DFT results

compound  space group  case  method  remark  result  measured
BaCaHfZrO6  F-43m  -  r²SCAN  -  formation energy -3.60 eV atom⁻¹  -
CuPt-ordered InGaSb2  R3m  -1% (0001) biaxial strain  LDA  -  lowest ω_opt(Γ) (< 0 if imaginary) 34.69 1/cm  -
GeF2  Pnma  +3% (010) biaxial strain  PBE+D3(BJ)  -  cell length a 8.676 Å; b lattice parameter 5.298 Å; lattice constant c 4.491 Å; D_calc 3.559 g/cm³; mean nearest-neighbour distance 1.898 Å; minimum first-shell distance around Ge 1.849 Å  unstrained GeF2 (orthorhombic, P212121): density 3.64 g/cm³ (298 K)
CuAu-I ordered InGaAs2  P-4m2  -  PBE  doubtful  shear modulus (VRH average) 28.91 GPa; Young's modulus (Voigt–Reuss–Hill average) 73.53 GPa; elastic constant C11 93.59 GPa; elastic constant C12 27.04 GPa; elastic constant C13 39.54 GPa; elastic constant C33 83.58 GPa  -
CdMgSSe  P3m1  -0.75% (0001) biaxial strain  PBE  -  computed minimum direct energy gap 1.657 eV  -
CoPd  R-3m  -  PBEsol  -  volume per atom 12.7 Å^3/atom  -
LaYbAl2O6  P-3m1  under 10 GPa pressure  PBEsol  -  cell length a 3.456 Å; lattice constant c 11.23 Å; D_calc 6.602 g/cm³; mean nearest-neighbour distance 1.909 Å; mean distance between the lanthanum site and the 6 closest atoms 2.309 Å  -
trigonal Te  P3_221  [11-20] axis strained by +1.6%, remaining dimensions unchanged  PBE+D3(BJ)  without LO-TO splitting  highest phonon wavenumber at q = 0 (without LO–TO splitting) 128 1/cm  unstrained Te (trigonal, P3121): highest zone-centre phonon 140 cm⁻¹ (300 K, Raman scattering)
TiSn2S4Se2  P-3m1  -0.8% (0001) biaxial strain  PBE+D3(BJ)  -  volume per atom 21.9 Å^3/atom  -
Te3O4  Pmmm  at 8 GPa  r2SCAN+D3(BJ)-ATM  doubtful: the gap is so narrow that the bands may be crossed or inverted  computed minimum direct energy gap 0.444 eV  -
Li5MoNAs2  P4/mmm  -  r²SCAN  -  volume per atom 13.5 Å^3/atom  -
SnGe5  Imm2  +2.4% biaxial strain in the (100) plane  PBEsol  -  distance from Ge to its farthest first-shell neighbor 2.686 Å; ε⊥ (normal to the (100) plane) -1.196 %  -
Ag2In  P63/mmc  -  PBE  -  volume per atom 19.8 Å^3/atom  -
KI  P6_3/mmc  -  HSE06@PBE  -  computed minimum direct energy gap 4.665 eV  KI (Fm-3m): band gap 6.32 eV (from Wannier series limit, n=1 and 2 lines, optical exciton series)
PtReSe2Te2  Pm  -  vdW-DF-cx  -  volume per atom 23.1 Å^3/atom  -
SnPbSSe  R3m  -  LDA  -  volume per atom 25.1 Å^3/atom  -